Formula & Space group & System & Functional & Remark & net spin moment [Bohr magnetons per atom] & measured \\
\hline
tetragonal Fe$_5$Ta$_4$Ti & P4/mmm & - & DFT (LDA) & - & 0.34 & - \\
monoclinic MnSb$_4$Se$_7$ & C2/m & ↑↑↓ & hybrid DFT (HSE06) & - & 0.14 & - \\
orthorhombic TiWHf$_2$O$_8$ & C222 & - & DFT (LDA) & - & 0.12 & - \\
Cu4Fe3Ni & P-4m2 & - & DFT (r2SCAN) & - & 1.14 & - \\
orthorhombic FeLa$_2$O$_4$ & Fmmm & - & DFT (PBEsol) & doubtful: it relaxed to a cell whose proportions differ from the given one's by over 8% & 0.39 & - \\
tetragonal Al$_3$PtFe$_2$ & P4/mmm & uniaxial strain ε = +1% along [100] & DFT (PBEsol) & - & 0.09 & - \\
tetragonal GaZnCo$_2$Pt$_2$Hf$_2$ & P-4m2 & +2.25% strain along [110], no Poisson relaxation & DFT (r2SCAN) & - & 0.38 & - \\
MgFeCl6 & R-3 & spins alternating (10-11) planes & hybrid DFT (HSE06) & - & 0.00 & - \\
CsCl-type cobalt monosilicide & - & - & DFT (LDA) & - & 0.17 & - \\
orthorhombic NiCo$_3$Ir & Imm2 & +2% biaxial strain in (010), no Poisson relaxation & DFT (r2SCAN) & - & 0.00 & - \\
Cs3CrO8 & I-42m & - & hybrid DFT (HSE06) & - & 0.08 & - \\
tetragonal Co$_4$FeMn$_3$ & P4/mmm & - & TASK & - & 2.43 & - \\
monoclinic NiCuBaF$_6$ & C2 & - & LDA+U & - & 0.33 & - \\
tetragonal Pt$_7$Mn & I4/mmm & uniaxial strain ε = +1.5% along [110] & DFT (PBEsol) & - & 0.55 & - \\
monoclinic C$_4$H$_{12}$CuN$_2$O$_4$ & P2$_1$/c & - & PBEsol+U+SOC & - & 0.04 & - \\
tetragonal Cr$_2$Ti$_3$C$_2$N$_3$ & I4mm & using the Zr$_3$Cr$_2$C$_2$N$_3$ cell parameters & hybrid DFT (HSE06) & - & 0.56 & - \\
CrPt6Cu & P4/mmm & P4/mmm order with 33% unlike pairs & DFT (r2SCAN) & - & 0.30 & - \\
tetragonal manganese distannide & I4/mcm & -1.2% isotropic strain within the (110) plane & mBEEF & - & 1.13 & - \\
Bi1 Fe1 Sb1 Sc3 Ti3 & P$\bar{6}$2c, hexagonal & - & DFT (PBEsol) & - & 0.24 & - \\
tetragonal Ni$_4$Te$_3$SO$_4$ & I4mm & antiferromagnetic order between adjacent (110) planes & DFT (PBEsol) & - & 0.02 & - \\
RuAgF6 & P-31c & at 10 GPa & DFT (PBEsol) & - & 0.38 & - \\
MgMnSi & P4/nmm & - & MS2 & - & 0.72 & - \\
trigonal PdCr$_2$Te$_6$ & P-31m & at 4 gigapascals & hybrid DFT (HSE06) & - & 0.59 & - \\
monoclinic IrBa$_3$O$_6$ & C2/m & -2.4% isotropic strain within the (010) plane & mBEEF & - & 0.30 & - \\
trigonal Al$_2$Fe$_7$ & P-3m1 & at 5 gigapascals & DFT (PBEsol) & - & 1.49 & - \\
L12-ordered PtFe$_3$ & - & uniaxial strain ε = +4.5% along [110] & v2-sregTM & - & 2.22 & unstrained Fe0.75Pt0.25 (Pm-3m): saturation moment per atom = 2.15 μB \\
trigonal Sn$_3$V$_2$S$_6$Se$_4$ & P3m1 & +3% strain along [11-20], no Poisson relaxation & r²SCAN+D3(BJ) & - & 0.13 & - \\
monoclinic OsTe$_2$Br$_{12}$ & C2/m & - & HSE12s & - & 0.13 & - \\
FeNi4Zn3 & P4/mmm & +2% biaxial strain in the (001) plane & PBEsol+SOC & - & 0.43 & - \\
Ti4CoAu & P4/mmm & - & DFT (PBEsol) & - & 0.05 & - \\
tetragonal Tl$_3$Co$_2$Mn & P4/mmm & - & MS-B86bl & - & 0.96 & - \\
Mn2Ge & P63/mmc & +2.25% biaxial strain in the (0001) plane & DFT (PBEsol) & - & 1.45 & - \\